Computed values

compound & symmetry & system & method & remark & result & experiment \\
\hline
Ca2IrB & R3m & - & LDA (VWN) & - & density of states within about 0.2 eV of the Fermi level 0.591 states/eV per atom & - \\
tetragonal Y$_{2}$LaInO & P4/mmm & at the lattice parameters of Y$_{2}$ScInO & mBEEF & - & density of states within about 0.2 eV of the Fermi level 0.505 states/eV per atom & - \\
monoclinic Rb$_{2}$LaBiS$_{4}$ & P2/m & under an applied pressure of 4 GPa & PET-OMat-S (machine-learned potential) & without LO-TO splitting & top optical phonon 268 cm⁻¹ & - \\
monoclinic InGa$_{2}$Al$_{3}$As$_{4}$BiSb & Cm & - & r2SCAN0 & - & calculated band gap 1.41 eV & - \\
tetragonal ordered RhCo$_{2}$Al$_{0.5}$Ga$_{2.5}$ & I4/mmm & - & r2SCAN+rVV10 & - & energy of formation -0.44 eV per atom & - \\
orthorhombic ordered Mg$_{0.5}$Cd$_{0.5}$S$_{0.5}$Se$_{0.5}$ & Pmm2 & - & PBEsol & - & volume 25.3 Å³ per atom & - \\
Au4Ni3 & I4/mmm & - & r2SCAN & - & volume 14.5 Å³ per atom & - \\
Ta4Mo3 & P6/mmm & - & PET-OMat-S (machine-learned potential) & - & bulk modulus 209 GPa & - \\
gamma-tellurium(IV) oxide & - & -2.4% axial strain in the [100] direction & revPBE0 & - & calculated smallest direct gap 5.231 eV & unstrained TeO2 (alpha-TeO2 (paratellurite), P41212): smallest direct gap 3.79 eV (powder, diffuse reflectance spectroscopy) \\
monoclinic zinc molybdenum oxide (ZnMoO$_{4}$) & P2$_{1}$/c & under biaxial strain of -1.5% in the (001) plane & r2SCAN & - & longest distance from Mo to its first shell of neighbours 1.762 Å; strain normal to the (001) plane 1.573 % & - \\
orthorhombic ordered Mg$_{0.25}$Cd$_{0.25}$Zn$_{0.5}$O & Cmmm & - & N12 & - & calculated smallest direct gap 1.302 eV & - \\
tetragonal TaNi & P4/mmm & - & PBEsol & - & elastic Debye temperature 282.2 K & - \\
alpha′-Ag3In & Pm-3m & +0.5% uniaxial strain along [111] & HISS & doubtful: the k-mesh, or the interpolation on it, may be too coarse & lowest optical phonon at the zone centre (negative if imaginary) 93.96 cm⁻¹ & - \\
Ba4PbO5 & I4 & - & r2SCAN & - & lowest optical phonon at the zone centre (negative if imaginary) -65.64 cm⁻¹; mean electronic relative permittivity 4.511; long-wavelength refractive index (mean over directions) 2.124; birefringence (extraordinary less ordinary index) -0.059 & - \\
cubic YPd$_{2}$Sn & Fm$\bar{3}$m & - & SOGGA & - & volume 18.5 Å³ per atom & volume 18.81 Å³/atom (diffraction) \\
CaTlO6I & P312 & - & GAM & without LO-TO splitting & top optical phonon 670 cm⁻¹ & - \\
V3Re & Fm-3m & - & r2SCAN+SOC & - & density of states within about 0.2 eV of the Fermi level 0.967 states/eV per atom & - \\
Sr2PtCu3 & R-3m & - & PBEsol & - & resistivity at 300 K 41.6 μΩ cm & - \\
cubic MnRhCoSi & F$\bar{4}$3m & - & MACE-MPA-0 (machine-learned potential) & - & energy of formation -0.48 eV per atom & - \\
Zn6SeS5 & P31m & - & optB86b-vdW+U & doubtful: it includes the strain energy of another functional's geometry & energy of mixing from ZnS and ZnSe in the P63mc structure 4.024 meV/atom & - \\
tetragonal ReAlSn & P4/nmm & - & PET-OMAD-S (machine-learned potential) & without LO-TO splitting & top optical phonon 394 cm⁻¹ & - \\
Sc2S & P-3m1 & +2.4% uniaxial strain along [1-100] & r2SCAN & - & volume 21.0 Å³ per atom & - \\
hexagonal dinickel boride (Ni$_{2}$B) & P6$_{3}$/mmc & at the lattice parameters of Pt$_{2}$B & SCAN & - & density of states within about 0.2 eV of the Fermi level 0.650 states/eV per atom & - \\
triclinic Hf$_{2}$TiSe$_{3}$S$_{3}$ & P1 & under an applied pressure of 6 GPa & rVV10 & - & lowest optical phonon at the zone centre (negative if imaginary) 61.47 cm⁻¹ & - \\
orthorhombic ordered CaAuAs$_{0.25}$P$_{0.75}$ & Fmm2 & - & PET-OMAD-S (machine-learned potential) & - & energy of formation -0.88 eV per atom & - \\
cubic ordered HfAuIn$_{0.25}$Ga$_{0.75}$ & P$\bar{4}$3m & - & LDA & doubtful: it includes the strain energy of another functional's geometry & energy of formation -0.53 eV per atom & - \\
cubic Mn$_{3}$Pt & Pm$\bar{3}$m & under biaxial strain of +3% in the (110) plane & PBEsol+SOC & doubtful & calculated band gap 0.00 eV & unstrained Mn3Pt (cubic L1_2, Pm-3m): band gap 0 eV (metallic, no gap) \\
cubic VMnAl$_{2}$ & F$\bar{4}$3m & -3% axial strain along [110] at fixed cross-section & HLE17 & doubtful: the gap is so narrow that the bands may be crossed or inverted & calculated smallest direct gap 0.363 eV & - \\
rhombohedral As1 Cu3 K2 P1 Rb1 & R3m, rhombohedral & - & LDA & - & transverse speed of sound in a polycrystal 1.972 km/s; elastic Debye temperature 232.7 K & - \\
orthorhombic MnRu & Pmma & - & PBEsol+DMFT & - & largest lasting moment of a d shell in the paramagnet 0.581 μB; largest instantaneous moment of a d shell 2.197 μB; mass enhancement of the quasiparticles 1.531 & - \\
cubic SrCaAuP & F$\bar{4}$3m & - & MACE-MPA-0 (machine-learned potential) & - & volume 25.3 Å³ per atom & - \\
MgCd3SSe3 & R3m & +2% biaxial strain in the (0001) plane & r2SCAN+rVV10 & - & calculated band gap 1.32 eV & - \\